Simulation summary

- Fe2OF3 (Pmn21): r2SCAN+U highest spin moment in any atom-centred sphere 3.85 μB, ΔE (lowest non-altermagnetic order minus lowest altermagnetic order) -4.9 meV per magnetic atom
- FeIrP (F-43m): r²SCAN highest spin moment in any atom-centred sphere 2.03 μB
- PbFe₂Cl₈ (C2/m, No. 12): r2SCAN+U+rVV10 highest spin moment in any atom-centred sphere 3.87 μB
- MnRh5Pt2 (I4/mmm): r²SCAN highest spin moment in any atom-centred sphere 3.64 μB
- MnV2Te6 (C2/m): r2SCAN+rVV10 highest spin moment in any atom-centred sphere 3.49 μB
- C15H11Br2MnN3 (C2/c): r2SCAN+rVV10 highest spin moment in any atom-centred sphere 4.10 μB
- TlSrMnBr₅ (C2/c, No. 15): r2SCAN+U+rVV10 highest spin moment in any atom-centred sphere 4.43 μB
- YMn₂S₄ (P1̄, No. 2): r²SCAN highest spin moment in any atom-centred sphere 4.17 μB, ΔE (lowest non-altermagnetic order minus lowest altermagnetic order) -19 meV per magnetic atom
- Sc₈Fe₂Au (C2/m, No. 12): r²SCAN highest spin moment in any atom-centred sphere 1.94 μB
- CoZrSbO₆ (P4₂nm, No. 102): r2SCAN+U highest spin moment in any atom-centred sphere 3.07 μB, ΔE (lowest non-altermagnetic order minus lowest altermagnetic order) -13 meV per magnetic atom
- Mn₃Rh₄Ga (I4/mmm, No. 139): r²SCAN highest spin moment in any atom-centred sphere 3.92 μB
- RbKNiBr₄ (P2₁/m, No. 11): r2SCAN+U+rVV10 highest spin moment in any atom-centred sphere 1.64 μB
- orthorhombic LuFeO3 (Pnma): r2SCAN+U highest spin moment in any atom-centred sphere 3.93 μB, average spin splitting in the highest 1 eV of occupied states 0.024 eV, average spin splitting in the lowest 1 eV of unoccupied states 0.006 eV, ΔE (lowest non-altermagnetic order minus lowest altermagnetic order) 26 meV per magnetic atom [experimental value: LuFeO3 (P63cm): ordered moment 2.84 μB (for Fe, at 6 K, by neutron diffraction, on a bulk sol-gel sample)]
- MnNiSb₄ (P2/m, No. 10): r²SCAN highest spin moment in any atom-centred sphere 3.47 μB
- CsFeScTe₃ (P2₁/m, No. 11): r2SCAN+rVV10 highest spin moment in any atom-centred sphere 3.35 μB
- V₅Ga₃ (I4/mcm, No. 140): r²SCAN highest spin moment in any atom-centred sphere 1.31 μB, average spin splitting in the highest 1 eV of occupied states 0.019 eV, average spin splitting in the lowest 1 eV of unoccupied states 0.013 eV, highest degree of spin polarisation of an electric current 0.0 %, ΔE (lowest non-altermagnetic order minus lowest altermagnetic order) 2.5 meV per magnetic atom
- TlCuPaTe₃ (Cmcm, No. 63): r2SCAN+rVV10 highest spin moment in any atom-centred sphere 1.06 μB, ΔE (lowest non-altermagnetic order minus lowest altermagnetic order) -4.4 meV per magnetic atom
- LaYI₅ (P2₁/m, No. 11): r2SCAN+rVV10 highest spin moment in any atom-centred sphere 0.20 μB
- EuNiGe2 (Cmcm): r²SCAN highest spin moment in any atom-centred sphere 6.72 μB
- RbCr₅S₈ (C2/m, No. 12): r²SCAN highest spin moment in any atom-centred sphere 2.73 μB
- CoIr₂ (I4/mmm, No. 139): r²SCAN highest spin moment in any atom-centred sphere 1.97 μB
- KTiVF₆ (C2/c, No. 15): r2SCAN+U highest spin moment in any atom-centred sphere 2.27 μB
- ZrCo₂Ni (Cmcm, No. 63): r²SCAN highest spin moment in any atom-centred sphere 1.56 μB, ΔE (lowest non-altermagnetic order minus lowest altermagnetic order) -223 meV per magnetic atom
- TiMnRh₆ (P4/mmm, No. 123): r²SCAN highest spin moment in any atom-centred sphere 3.77 μB